Computed values

crystal; symmetry; system; functional; remark; result; experimental value
BiInSb2Te6; C2; ordered Imm2 structure with 42% unlike-atom pairs; hybrid DFT (HSE06); -; N(E) within ~0.4 eV of EF 0.348 states/eV per atom; -
Hf3Fe2Ni; I4/mmm; ordered I4/mmm structure with 67% unlike-atom pairs; DFT (LDA); -; N(E) within ~0.4 eV of EF 0.818 states/eV per atom; -
Zr2CoSi3; P63/mmc; -; DFT (r2SCAN); -; N(E) within ~0.4 eV of EF 0.486 states/eV per atom; -
Ni8Zn5HgGe2; Cmmm; (001) in-plane biaxial strain of +2.4%, no out-of-plane cell relaxation; DFT (r2SCAN); -; "N(E) within ~0.4 eV of EF 0.497 states/eV per atom; strain energy per atom 14.04 meV/atom; mean in-plane normal stress in the tension-positive convention 7.225 GPa"; -
HfCrNb2C4; C2/m; ferromagnetic; MS-PBEl; -; "N(E) within ~0.4 eV of EF 0.284 states/eV per atom; spin polarization ratio near the Fermi energy -4.02 %; maximum atom-resolved spin moment 2.302 μB"; -
Ge2Si11C; Imm2; -; AM05; -; N(E) within ~0.4 eV of EF 0.066 states/eV per atom; -
YFeCd5; P4/mmm; (110) in-plane biaxial strain of +0.8%; HSE12; not the ground state; "N(E) within ~0.4 eV of EF 0.424 states/eV per atom; maximum atom-resolved spin moment 3.172 μB"; -
Ti3W3Al2C4; P3m1; under uniaxial strain of +0.8% in the [0001] direction; DFT-PBEsol; -; "N(E) within ~0.4 eV of EF 0.384 states/eV per atom; strain energy per atom 0.719 meV/atom; applied uniaxial stress (σ > 0 for tension) 2.505 GPa"; -
ZrTiN2; C2; (010) in-plane biaxial strain of -1.5%; DFT (r2SCAN); -; "N(E) within ~0.4 eV of EF 0.388 states/eV per atom; strain energy per atom 8.353 meV/atom; mean in-plane normal stress in the tension-positive convention -8.591 GPa"; -
Ga2AlNAs2; P3m1; -; vdW-DF2; -; N(E) within ~0.4 eV of EF 0.120 states/eV per atom; -
La6InSe8; Fm-3m; -; MS-PBEl; -; N(E) within ~0.4 eV of EF 0.396 states/eV per atom; -
Ti3Se5; C2/c; +1.2% uniaxial strain along [010]; DFT (r2SCAN); -; "N(E) within ~0.4 eV of EF 0.683 states/eV per atom; strain energy per atom 0.820 meV/atom; applied uniaxial stress (σ > 0 for tension) 1.244 GPa"; -
CoCu6Al7; P2/m; (001) in-plane biaxial strain of -1.5%; DFT-PBEsol; doubtful: the k-mesh, or the interpolation on it, may be too coarse; N(E) within ~0.4 eV of EF 0.253 states/eV per atom; -
NbW3Se5Te3; P3m1; under uniaxial strain of +1.5% in the [0001] direction; rVV10; -; "N(E) within ~0.4 eV of EF 0.291 states/eV per atom; strain energy per atom 0.839 meV/atom; applied uniaxial stress (σ > 0 for tension) 0.714 GPa"; -
VHf3S4Te4; P3m1; strained +1.2% in shear between [11-20] and [0001]; r2SCAN+rVV10; doubtful: the cells may differ in a second way, such as a distortion that only some of them made, so their differences needn't come from the stated change; "N(E) within ~0.4 eV of EF 0.309 states/eV per atom; spin polarization ratio near the Fermi energy 34.64 %; maximum atom-resolved spin moment 1.623 μB; strain energy per atom -0.926 meV/atom"; -
alpha-cobalt; P63/mmc; UUDD spin arrangement; PBEsol+SOC; -; "N(E) within ~0.4 eV of EF 1.577 states/eV per atom; maximum atom-resolved spin moment 1.354 μB; maximum absolute m_orb over all atomic sites 0.062 μB; ΔE with respect to the parallel-spin start 114.0 meV per Co atom"; Co (P63/mmc): ordered moment 1.71 μB (powder, for Co)